First-principles data

crystal	space group	case	theory	remark	result	lab value
Ba<sub>2</sub>GaNbO<sub>6</sub>	P4/mmm	-	HSE06 hybrid DFT	doubtful	electron effective mass 0.44 mₑ	-
ZrPd<sub>2</sub>O<sub>6</sub>	P-31m	-	vdW-DF	without LO-TO splitting	maximum zone-center phonon frequency (no LO-TO splitting) 660 1/cm	-
LaPd3Ge	Imma	-	r2SCAN+rVV10	-	calculated band gap 0.00 eV	-
NpGe<sub>3</sub>	P4/mmm	-	PBEsol+SOC	-	magnetization M 0.00 μB per atom	-
Zr<sub>4</sub>C<sub>2</sub>AsSe	P-6m2	-	DFT (PBEsol)	-	ΔH<sub>f</sub> -1.20 eV per atom	-
AuNiP	P4/nmm	-	DFT-LDA	without LO-TO splitting	maximum zone-center phonon frequency (no LO-TO splitting) 371 1/cm	-
C3H3BrN2Se3	P21/m	-	rVV10	without LO-TO splitting	maximum zone-center phonon frequency (no LO-TO splitting) 3068 1/cm	-
La2YScO6	P-6m2	-	HSE06 hybrid DFT	-	a 6.051 Å; lattice constant c 6.152 Å; calculated density 4.321 g/cm³; average nearest-neighbor distance 2.261 Å; minimum first-shell coordination distance d<sub>min</sub> of Sc 2.215 Å; longest center-to-vertex distance in the Sc coordination polyhedron 2.215 Å	-
La<sub>2</sub>PdPtGe<sub>2</sub>N<sub>2</sub>	P-4m2	+1.6% uniaxial strain parallel to [110]	HSE06 hybrid DFT	-	calculated band gap 0.00 eV	-
C16H20Te2	P-1	-	r2SCAN+D3(BJ)	without LO-TO splitting	maximum zone-center phonon frequency (no LO-TO splitting) 3210 1/cm	-
CaLa<sub>2</sub>O<sub>4</sub>	Cmcm	-	SevenNet-l3i5 (machine-learned potential)	-	ΔH<sub>f</sub> -3.16 eV per atom	-
moganite (silica)	C2/c	-	DFT (PBEsol)	-	mean atomic volume 13.0 Å³/atom	volume 12.67 Å³/atom (298 K, diffraction)